Calculated properties

formula, symmetry, case, theory, remark, work function [eV], measured
orthorhombic Si6VW2 (110), Immm, 8.8 Å thick film, PBE, -, 5.06, -
As4CrI4Mo2W, -, atomically thin sheet, revPBE, doubtful, 3.22, -
ZrSi2, Cmcm, "(001) surface, 5.5 Å film", PBEsol, -, 4.31, ZrSi2 (Cmcm): work function 3.95 eV
TaNbS4, -, sheet, PBE, -, 5.18, -
NbW2S5Se, Cm, "sheet, 2 layers", LDA, doubtful, 5.93, -
rock-salt YS, Fm-3m, "(001) surface, 8.3 Å film", PBE, -, 2.40, -
rhombohedral AuPd (11-20), R-3m, 9.9 Å thick film, r2SCAN, -, 5.04, -
Hf3ZrCN3, R3m, "(11-20) surface, 4.9 Å film", r2SCAN, -, 3.39, -
beta-Sn, I41/amd, "(110) surface, 10.3 Å film", PBEsol, -, 4.26, Sn (I41/amd): work function 4.43 eV (contact potential difference)
monoclinic S2Se2SnZr, Pm, "atomically thin sheet, thickness of 3 layers", r2SCAN+rVV10, doubtful, 6.30, -
trigonal C2GeSn3 (11-20), P3m1, 5.7 Å thick film, PBEsol, -, 4.18, -
orthorhombic NbO4Ti (100), Cmmm, 6.6 Å thick film, PBEsol, -, 4.72, -
HfTi2N3, P-3m1, "(10-10) surface, 7.9 Å film", BLYP, -, 3.36, -
orthorhombic Ge2NiPd (100), Pmn21, 3.5 Å thick film, PBEsol, -, 4.87, -
CsRb, P21/m, "(010) surface, 8.4 Å film", PBE, -, 0.67, -
rhombohedral NbSSe, R3m, "atomically thin sheet, thickness of 3 layers", PBE, doubtful, 5.64, -
Ga2InSe3, -, "Ge_In defect (site 2 of 2) in a sheet, 25% Ge-doped", PBEsol, doubtful, 4.09, -
orthorhombic NiPtSi2Ti2 (010), Pmc21, 21.7 Å thick film, r2SCAN, -, 4.14, -
hexagonal tantalum diselenide, P63/mmc, "atomically thin sheet, thickness of 4 layers", PBE+D3(BJ), -, 5.41, "TaSe2 (P63/mmc): work function 5.5 eV (film, 4 layers, in-situ ultraviolet photoemission)"
C49 titanium disilicide (100), -, 5.3 Å thick film, LDA, -, 4.58, TiSi2 (Fddd): work function 4.53 eV (photoemission in ultrahigh vacuum)
hexagonal BrMoP, P63mc, "atomically thin sheet, thickness of 2 layers", r2SCAN+D3(BJ)-ATM, doubtful, 5.95, -
3R-niobium disulphide, -, "atomically thin sheet, layer count 1", r2SCAN+D3(BJ), -, 6.21, -
δ-titanium dihydride (110), Fm-3m, 9.3 Å thick film, RPBE, -, 2.51, -
VWGe2Si2, Cmmm, "(010) surface, 16.1 Å film", PBE, -, 4.46, -